Within HSE06 hybrid DFT, Rb2LiAuH6 (I4/mmm) (+1% uniaxial strain along [100], other dimensions held) is found to have a calculated smallest valence-to-conduction band gap at the same k-point of 3.860 eV. As measured, unstrained CdSnO3 (Pnma) has a band gap of 3.0 eV (powder). Within TASK, CdSnO3 (R-3c) (+2% biaxial strain in the (0001) plane, other dimensions held) is found to have a calculated smallest valence-to-conduction band gap at the same k-point of 1.990 eV. monoclinic AuCuSr₂O₄ (C2/m) was studied in M06-HF, where its calculated smallest valence-to-conduction band gap at the same k-point equals 9.221 eV. tetragonal TaTl₂KSe₄ (I4̄2m) was studied in HSE06 hybrid DFT, where its calculated smallest valence-to-conduction band gap at the same k-point equals 2.825 eV and its hole effective mass (harmonic mean over directions) equals 0.501 m_0. Within DD-r²SCANH, orthorhombic IF₅ (Cmc2₁) (+3% (001) biaxial strain, out-of-plane dimension fixed) is found to have a calculated smallest valence-to-conduction band gap at the same k-point of 9.858 eV. Within evGW0@PBEsol, monoclinic ZnGe₂O₅ (C2/c) is found to have a calculated smallest valence-to-conduction band gap at the same k-point of 4.555 eV. Within HSE06 hybrid DFT, LaHfBiO6 (P312) is found to have a calculated smallest valence-to-conduction band gap at the same k-point of 3.739 eV. Within B1WC, Ag3CuIn4Te8 (P-4) is found to have a calculated smallest valence-to-conduction band gap at the same k-point of 0.924 eV.